r2SCAN run on Sc2FeRu3C2P2 [Cm], +1.6% biaxial strain in the (100) plane finished: lattice constant a = 10.80 Å, lattice constant b = 3.625 Å, lattice constant c = 6.876 Å, density = 6.600 g/cm³, mean distance to the nearest neighbour = 2.044 Å, shortest distance from Sc to its first shell of neighbours = 2.497 Å
HSE06+D3 run on Hf2Pt2S3Se5 [P3m1], +1% uniaxial strain along [1-100] finished: lattice constant a = 3.684 Å, lattice constant c = 23.29 Å, density = 7.556 g/cm³, mean distance to the nearest neighbour = 2.516 Å, shortest distance from S to its first shell of neighbours = 2.414 Å, longest distance from S to its first shell of neighbours = 2.536 Å
r2SCAN run on HfTi4N [C2/c], (010)-plane biaxial strain: +2.4% finished: lattice constant a = 13.59 Å, lattice constant b = 5.113 Å, lattice constant c = 5.823 Å, density = 6.535 g/cm³, mean distance to the nearest neighbour = 2.225 Å, shortest distance from Hf to its first shell of neighbours = 2.946 Å
HSE06 run on K2NaTiOF5 [I4mm] finished: lattice constant a = 5.912 Å, lattice constant c = 8.429 Å, density = 2.932 g/cm³, mean distance to the nearest neighbour = 2.125 Å
r2SCAN run on MgCd4Zn2Te7 [Imm2], +2% strain applied along the [100] axis finished: lattice constant a = 4.614 Å, lattice constant b = 4.526 Å, lattice constant c = 44.61 Å, density = 5.340 g/cm³, mean distance to the nearest neighbour = 2.763 Å, shortest distance from Zn to its first shell of neighbours = 2.684 Å
r2SCAN run on Sr2PtCoSi2 [P-4m2], +0.8% biaxial strain in the (001) plane finished: lattice constant a = 3.981 Å, lattice constant c = 9.078 Å, density = 5.603 g/cm³, mean distance to the nearest neighbour = 2.640 Å, shortest distance from Sr to its first shell of neighbours = 3.181 Å, longest distance from Sr to its first shell of neighbours = 3.408 Å
r2SCAN run on Ba2SrAl2SnO9 [P-3m1] finished: lattice constant a = 5.598 Å, lattice constant c = 6.847 Å, density = 6.068 g/cm³, mean distance to the nearest neighbour = 2.105 Å, shortest distance from O to its first shell of neighbours = 1.923 Å, longest distance from O to its first shell of neighbours = 2.066 Å
r2SCAN+D3(BJ) run on C2H5Cl [P21/c], at p = 3 GPa finished: lattice constant a = 4.952 Å, lattice constant b = 9.113 Å, lattice constant c = 7.123 Å, density = 1.589 g/cm³, mean distance to the nearest neighbour = 1.176 Å, shortest distance from H to its first shell of neighbours = 1.083 Å [measured: C2H5Cl (P21/c): a = 5.282, b = 9.815 Å (single crystal, 100 K, single-crystal X-ray diffraction, on the paper's own axes)]
r2SCAN run on Pd5Ag2Te [I4mm], +1.2% strain applied along the [001] axis finished: lattice constant a = 6.703 Å, lattice constant c = 5.903 Å, density = 10.96 g/cm³, mean distance to the nearest neighbour = 2.666 Å, shortest distance from Ag to its first shell of neighbours = 2.793 Å, longest distance from Ag to its first shell of neighbours = 2.952 Å
r2SCAN run on CrB-type NbB, -1% strain applied along the [100] axis finished: lattice constant a = 3.263 Å, lattice constant b = 8.760 Å, lattice constant c = 3.175 Å, density = 7.590 g/cm³, mean distance to the nearest neighbour = 2.144 Å, shortest distance from Nb to its first shell of neighbours = 2.401 Å [measured: NbB (Cmcm): a = 3.298, b = 8.724, c = 3.166 Å (diffraction, on the paper's own axes); unstrained NbB (Cmcm): density = 7.5 g/cm³]
PBEsol run on MnPd5 [Amm2] finished: lattice constant a = 4.470 Å, lattice constant b = 8.179 Å, lattice constant c = 4.739 Å, density = 11.25 g/cm³, mean distance to the nearest neighbour = 2.718 Å
HSE06+D3 run on BCl3 [P63/m], at p = 8 GPa finished: lattice constant a = 5.500 Å, lattice constant c = 5.621 Å, density = 2.643 g/cm³, mean distance to the nearest neighbour = 1.716 Å, mean distance from the Cl site to its first shell of neighbours = 1.716 Å [measured: BCl3 (hexagonal, P63) at ambient pressure: density = 1.8 g/cm³ (calculated from unit cell)]
PBEsol run on Hf4Mn [Ibam], (001)-plane biaxial strain: -0.5% finished: lattice constant a = 5.752 Å, lattice constant b = 12.58 Å, lattice constant c = 5.368 Å, density = 13.15 g/cm³, mean distance to the nearest neighbour = 2.628 Å, shortest distance from Hf to its first shell of neighbours = 2.555 Å
r2SCAN run on SrPd4O8 [R-3m], (0001)-plane biaxial strain: +1.5% finished: lattice constant a = 6.294 Å, lattice constant c = 17.39 Å, density = 5.354 g/cm³, mean distance to the nearest neighbour = 2.090 Å, shortest distance from Pd to its first shell of neighbours = 2.037 Å, longest distance from Pd to its first shell of neighbours = 2.148 Å
r2SCAN run on Sn5CdTe6 [C2/m], +1% strain applied along the [010] axis finished: lattice constant a = 7.720 Å, lattice constant b = 13.54 Å, lattice constant c = 7.726 Å, density = 6.425 g/cm³, mean distance to the nearest neighbour = 3.125 Å, shortest distance from Te to its first shell of neighbours = 3.088 Å
r2SCAN+D3(BJ) run on S [P21/c], (100)-plane biaxial strain: -3.6% finished: lattice constant a = 10.07 Å, lattice constant b = 7.420 Å, lattice constant c = 8.990 Å, density = 2.260 g/cm³, mean distance to the nearest neighbour = 2.002 Å, shortest distance from S to its first shell of neighbours = 1.974 Å [measured: S (P21/c): a = 9.68, b = 7.641, c = 9.409 Å (163 K, X-ray structure analysis, on the paper's own axes); unstrained S (monoclinic, P21/c): density = 1.99 g/cm³]
r2SCAN run on Cu5Ni3 [Cmmm] finished: lattice constant a = 7.069 Å, lattice constant b = 7.082 Å, lattice constant c = 3.524 Å, density = 9.295 g/cm³, mean distance to the nearest neighbour = 2.487 Å
r2SCAN+D3(BJ) run on C18H15BrF3NO [P1] finished: lattice constant a = 4.950 Å, lattice constant b = 8.166 Å, lattice constant c = 10.29 Å, density = 1.660 g/cm³, mean distance to the nearest neighbour = 1.160 Å
r2SCAN run on Be3CdHg3S7 [R3m], -0.5% strain applied along the [0001] axis finished: lattice constant a = 3.817 Å, lattice constant c = 68.41 Å, density = 5.573 g/cm³, mean distance to the nearest neighbour = 2.261 Å, shortest distance from Hg to its first shell of neighbours = 2.452 Å, longest distance from Hg to its first shell of neighbours = 2.540 Å
HSE06 run on Zn3Se2Te [I-4m2] finished: lattice constant a = 4.141 Å, lattice constant c = 17.49 Å, density = 5.334 g/cm³, mean distance to the nearest neighbour = 2.512 Å, shortest distance from Se to its first shell of neighbours = 2.489 Å, longest distance from Se to its first shell of neighbours = 2.492 Å
r2SCAN run on Sc2GeO4 [R-3m], at p = 6 GPa finished: lattice constant a = 3.206 Å, lattice constant c = 28.55 Å, density = 4.440 g/cm³, mean distance to the nearest neighbour = 2.133 Å, shortest distance from O to its first shell of neighbours = 1.991 Å, longest distance from O to its first shell of neighbours = 2.344 Å
r2SCAN run on SrAl2P2 [P63/mmc] finished: lattice constant a = 3.900 Å, lattice constant c = 17.29 Å, density = 2.969 g/cm³, mean distance to the nearest neighbour = 2.570 Å
HSE06+D3 run on TiBr2Cl [Amm2], (100)-plane biaxial strain: +1% finished: lattice constant a = 5.874 Å, lattice constant b = 11.56 Å, lattice constant c = 6.823 Å, density = 3.487 g/cm³, mean distance to the nearest neighbour = 2.465 Å, shortest distance from Br to its first shell of neighbours = 2.504 Å
PBEsol run on CrPd3Au [C2/c], no spin finished: lattice constant a = 4.735 Å, lattice constant b = 13.59 Å, lattice constant c = 4.736 Å, density = 13.18 g/cm³, mean distance to the nearest neighbour = 2.657 Å
r2SCAN run on Pd6Si [P4/mmm], at p = 2 GPa finished: lattice constant a = 3.900 Å, lattice constant c = 6.862 Å, density = 10.61 g/cm³, mean distance to the nearest neighbour = 2.507 Å, shortest distance from Pd to its first shell of neighbours = 2.406 Å, longest distance from Pd to its first shell of neighbours = 2.809 Å
PBEsol run on Pb2Cd3SnS6 [P3m1] finished: lattice constant a = 3.975 Å, lattice constant c = 19.50 Å, density = 6.611 g/cm³, mean distance to the nearest neighbour = 2.796 Å
HSE06 run on Sn2SeSO10 [C2], at p = 6 GPa finished: lattice constant a = 6.786 Å, lattice constant b = 8.251 Å, lattice constant c = 6.986 Å, density = 4.725 g/cm³, mean distance to the nearest neighbour = 1.648 Å, shortest distance from O to its first shell of neighbours = 1.459 Å
PBEsol run on Cr4ZrSe8 [P-3m1], (0001)-plane biaxial strain: +2.25% finished: lattice constant a = 7.255 Å, lattice constant c = 5.696 Å, density = 5.954 g/cm³, mean distance to the nearest neighbour = 2.530 Å, shortest distance from Zr to its first shell of neighbours = 2.687 Å, longest distance from Zr to its first shell of neighbours = 2.848 Å
r2SCAN run on Y2Re2CSi2 [C2/m], at 3 GPa finished: lattice constant a = 10.85 Å, lattice constant b = 3.972 Å, lattice constant c = 6.882 Å, density = 8.735 g/cm³, mean distance to the nearest neighbour = 2.271 Å, shortest distance from Si to its first shell of neighbours = 2.434 Å
PBEsol run on Ti4CrNi3 [P4/mmm] finished: lattice constant a = 2.972 Å, lattice constant c = 11.92 Å, density = 6.616 g/cm³, mean distance to the nearest neighbour = 2.563 Å
r2SCAN run on Cs3In3P2 [R-3m] finished: lattice constant a = 6.065 Å, lattice constant c = 25.41 Å, density = 4.955 g/cm³, mean distance to the nearest neighbour = 3.154 Å
PBEsol run on MnFe5Ni6 [Cmmm] finished: lattice constant a = 3.497 Å, lattice constant b = 10.51 Å, lattice constant c = 7.062 Å, density = 8.783 g/cm³, mean distance to the nearest neighbour = 2.462 Å